Computed values

Mn₃Zr₃Ge₂Si, (101̄0) slab, about 11 Å thick, orientation given in the ordered crystal's axes, with gallium in place of the outermost germanium by DFT-HSE06 → calculated VBM–CBM gap 0.0 eV
PtSrAs(1 1 0) surface (#109), thickness t = 13.6 Å by r2SCAN+rVV10+SOC (remark: doubtful: it includes the strain energy of another functional's geometry) → E_surf 1.0 J/m^2
Nb2Mo2O11 (R-3m) by optB86b-vdW (remark: doubtful) → reciprocal of the direction-averaged inverse hole effective mass 2.337 m0
In₂Zn₃Se₆ (#156), neutral interstitial copper (Cuᵢ), 33-atom supercell by PBE0 (remark: doubtful) → net spin magnetisation per cell 0.500 μ_B, highest spin magnetic moment among all atomic sites 0.032 μ_B
V₃Ti₂C₄(0 0 1) surface (#12), thickness t = 6.3 Å by HISS → work function 3.0 eV
PbSe₂ (#140), substitutional phosphorus on the selenium site (P_{Se}), sublattice concentration 1/16 by DFT-HSE06 → calculated electronic gap between occupied and empty levels 0.000 eV
RuPdGa2 (P4/mmm) by DFT-r2SCAN → E_f -0.5 eV per atom
Y2ZnAl (P4/mmm), (110) surface, 5.0 Å film by DFT-HSE06 (remark: doubtful) → density of states N(E) averaged over approximately EF ± 0.2 eV 0.839 states/eV per atom
CaSb (P63/mmc) by MS-PBEl → cell volume per atom 34 A^3/atom
2H-VS2 (P63/mmc) by r2SCAN+rVV10 → density of states N(E) averaged over approximately EF ± 0.2 eV 0.175 states/eV per atom, spin polarisation near the Fermi level -47.73 %, highest spin magnetic moment among all atomic sites 0.990 μ_B
H₈CdCuO₄Cl₄ (#2), neutral missing oxygen atom (v_{O}) (3-fold site), relative to the pure elements, supercell of 36 atoms by DFT-PBEsol → defect formation enthalpy ΔHf 3.9 eV
CoCr₃ (#223), neutral cobalt-on-chromium antisite defect (Co_{Cr}), 32-atom supercell by DFT-r2SCAN (remark: doubtful) → density of states N(E) averaged over approximately EF ± 0.4 eV 0.959 states/eV per atom, spin polarisation near the Fermi level 2.95 %, net spin magnetisation per cell 21.55 μ_B, highest spin magnetic moment among all atomic sites 1.659 μ_B
ordered Mg₀.₆Zn₀.₄ (#71) by DFT-r2SCAN → density of states N(E) averaged over approximately EF ± 0.2 eV 0.290 states/eV per atom
Cu₂SiS₃ (#36) by HISS → calculated minimum direct band gap 3.258 eV; vs measured: Cu2SiS3 (Cc): band gap = 2.56 eV (powder)
NbTa₂AsP₂(0 1 0) surface (#38), thickness t = 10.0 Å by DFT-HSE06 (remark: doubtful: it includes the strain energy of another functional's geometry) → E_surf 2.8 J/m^2
CuSiF₆ (#2) by vdW-DF → net spin moment 0.1 μB/atom
Zr₄Se₂TeS₅ (#8) by rVV10 → reciprocal of the direction-averaged inverse hole effective mass 0.364 m0, modulus of rigidity (Hill average) 21.13 GPa, Young's modulus (Voigt–Reuss–Hill average) 52.45 GPa, highest phonon frequency at q = 0 for the cell used in the calculation 303.5 1/cm, ΔH_mix relative to Zr₂SeTe₃ (Pm) and Zr₂SeS₃ (Pm) 9.266 meV per atom, Poisson's ratio νH in the Hill approximation 0.241
delafossite CuAlO2 (R-3m), Fe substituting for Cu, 25% Fe by DFT-PBEsol → net spin magnetisation per cell 3 μ_B, highest spin magnetic moment among all atomic sites 2.619 μ_B
LaYAu2Ge2 (Imm2) by DFT-r2SCAN → E_f -0.9 eV per atom
PtSnTiS₆ (#8), free-standing 2D crystal, 2-layer stack by r2SCAN+rVV10 (remark: doubtful) → E_vac − E_VBM 6.4 eV
Pd₃Ti₃Ge₂Si (#189) by PBEsol+DMFT → maximum dynamically screened moment of a d shell in the paramagnetic state 0.137 μ_B, largest instantaneous d-shell moment m_inst 1.643 μ_B, effective mass enhancement 1.178
Zn₄Mg₂S₅Te (#143) by DFT-HSE06 → calculated widest band gap in the vicinity of the Fermi level 3.370 eV, calculated electronic gap between occupied and empty levels 3.370 eV
TiLaO₃ (#2) by r2SCAN+SOC (remark: doubtful: the average over energy may be far from the value at the Fermi level itself, and can even change the other way) → density of states N(E) averaged over approximately EF ± 0.4 eV 0.265 states/eV per atom
AgZn2AlSe4 (I-42m) by vdW-DF-cx → reciprocal of the direction-averaged inverse hole effective mass 0.311 m0